Computed values

NbSi2 [Cmcm, orthorhombic]
functional: PBEsol
bulk modulus B0: 167 GPa
experiment: NbSi2 (P6222): bulk modulus = 191.5 GPa (single crystal, resonant ultrasound spectroscopy)

Sr4GeSeCl2 [P2/m, monoclinic]
functional: PBEsol
volume: 30.3 Å³ per atom

W3Se3S2Te [Cm], +2.25% shear strain between [100] and [010]
functional: rev-vdW-DF2
effective mass of electrons: 0.60 m_e

TiTa5Al2 [P-4m2, tetragonal]
functional: HSE06
volume: 17.2 Å³ per atom

Ni2Fe2Co2Pd [Cm, monoclinic], ordered, space group R3m, 0% unlike pairs
functional: PBEsol
volume: 11.4 Å³ per atom

Cu2SnTe3 [P21/m, monoclinic]
functional: r2SCAN+D3(BJ)
remark: doubtful: it includes the strain energy of another functional's geometry
formation energy per atom: -0.03 eV per atom
experiment: Cu2SnTe3 (phase not stated): formation enthalpy = -118.7 kJ/mol, or -0.205 eV/atom (298 K, EMF)

Pb4H6Cl10Si4 [P-1]
functional: r2SCAN+D3(BJ)
remark: doubtful
direction-averaged hole mass mh (harmonic mean): 5.287 m_e

CaPt3Si2 [P6/mmm]
functional: BLYP
remark: without LO-TO splitting
ω_max(Γ): 330 cm^-1

Ni2AgCuIn2 [P-6m2, hexagonal]
functional: PBEsol
formation energy per atom: 0.10 eV per atom

NaTaF6 [P42/mcm, tetragonal]
functional: SG4
calculated energy band gap: 6.22 eV

Nb5Pt [C2/m, monoclinic]
functional: WC
calculated energy band gap: 0.00 eV

Sn3Si4C2Ge5 [R3m, rhombohedral]
functional: PET-OMAD-S (machine-learned potential)
lowest zone-centre optic mode frequency (negative when imaginary): 30.20 cm^-1

Ba2CuP2 [Cmc21, orthorhombic]
functional: HSEsol
calculated energy band gap: 0.00 eV

C13H6F4O4Se [P212121, orthorhombic]
functional: HSE06+D3(BJ)
remark: doubtful
effective mass of electrons: 6.65 m_e

Sc3Cu2Li [P4/mmm]
functional: PBEsol
bulk modulus B0: 55 GPa

Ti2NbMn3 [P4/mmm, tetragonal], under uniaxial strain of -0.75% in the [001] direction
functional: r2SCAN
calculated energy band gap: 0.00 eV